Computed values

## platinum monosilicide in Fm-3m
PBE results
volume per atom: 16.1 Å³ per atom
lab value: PtSi (Pnma): volume 14.79 Å³/atom (diffraction)

## Sc<sub>2</sub>ZnAl in P4/mmm
PBE results
D(E) averaged from about 0.2 eV below to about 0.2 eV above E<sub>F</sub>: 0.628 states/eV per atom
average Fermi velocity: 3.251 10⁵ m/s

## bismuth(V) fluoride in I4/m
PBE+D3(BJ) results
remark: doubtful
lattice parameter a: 6.572 angstrom
lab value: a = 6.565, c = 4.23 Å (tetragonal)

## In<sub>2</sub>GaAs<sub>3</sub> in Imm2
PET-OMat-S (machine-learned potential) results
Debye temperature (elastic): 251.3 K

## Fe<sub>3</sub>CoMn<sub>3</sub> in Cm
PET-OMat-S (machine-learned potential) results
E<sub>f</sub>: 0.02 eV per atom

## ordered Rb<sub>0.5</sub>Li<sub>0.5</sub>Cl<sub>0.5</sub>Br<sub>0.5</sub> in R3m
RPBE results
calculated band gap: 4.47 eV

## ErHf2Zr in Pmm2
PBEsol results
crystal density: 11.10 g/cc
⟨d<sub>NN</sub>⟩: 3.132 angstrom
lattice parameter a: 3.211 angstrom
unit-cell parameter b: 5.109 angstrom
c lattice constant: 5.614 angstrom
average distance from the Er site to its 12 nearest neighbors: 3.207 angstrom

## HfZr2TiO8 in Pm
PBEsol results
lattice parameter a: 5.335 angstrom
unit-cell parameter b: 3.408 angstrom
c lattice constant: 7.579 angstrom
crystal density: 6.679 g/cc
⟨d<sub>NN</sub>⟩: 2.021 angstrom
β angle of the conventional unit cell: 104.4 deg

## FeCoNi in P3m1, -1.5% uniaxial strain along [0001]
PBEsol results
D(E) averaged from about 0.2 eV below to about 0.2 eV above E<sub>F</sub>: 1.291 states/eV per atom
average Fermi velocity: 2.346 10⁵ m/s
spin polarization P close to the Fermi level: -60.59 %
largest on-site spin moment: 2.335 Bohr magnetons
elastic strain energy: 2.862 meV/atom
stress along the uniaxial loading direction (positive for tension): -5.048 GPa

## ordered W<sub>0.5</sub>Mo<sub>0.5</sub> in R-3m
PBE results
E<sub>f</sub>: 0.39 eV per atom

## GeSSe in Cc, uniaxial strain ∥ [001]: -2%
PET-OMAD-S (machine-learned potential) results
volume per atom: 25.0 Å³ per atom

## ordered GaP<sub>0.5</sub>As<sub>0.5</sub> in P-4m2
PBEsol results
volume per atom: 21.8 Å³ per atom